Calculated properties

HSE06 hybrid DFT run on Mo0.119Cr0.881Si2 (P6_222, No. 180), substitutionally disordered alloy finished: theoretical minimum direct energy gap = 1.53 eV, theoretical band gap bowing parameter = 0.09 eV
r2SCAN meta-GGA run on Sn(SeO3)2 (P21/c) finished: theoretical minimum direct energy gap = 4.29 eV, theoretical band gap with SOC = 4.00 eV
r²SCAN+U+rVV10 run on monoclinic MoSCl3 (C2/c, No. 15) finished: theoretical minimum direct energy gap = 2.23 eV
r2SCAN meta-GGA run on orthorhombic ordered Ga0.25Al0.75N (Pmn2_1, No. 31) finished: theoretical minimum direct energy gap = 4.18 eV; vs lab value: Ga0.25Al0.75N (alloy, wurtzite, P63mc): band gap 5.25 eV (film, 300 K, deep-UV photoluminescence)
r2SCAN meta-GGA run on post-titanite CaGe2O5 finished: theoretical minimum direct energy gap = 3.77 eV
r²SCAN+U run on low-temperature 4H-strontium manganite finished: theoretical minimum direct energy gap = 2.39 eV; vs lab value: SrMnO3 (4H hexagonal perovskite, P63/mmc): band gap 2.5 eV (film, UV-Vis transmission)
r2SCAN meta-GGA run on monoclinic LaTaO4 (P21/c) finished: theoretical minimum direct energy gap = 4.09 eV, theoretical band gap with SOC = 3.93 eV
r²SCAN+rVV10 run on monoclinic MnNb2S6 (C2/m, No. 12) finished: theoretical minimum direct energy gap = 0.19 eV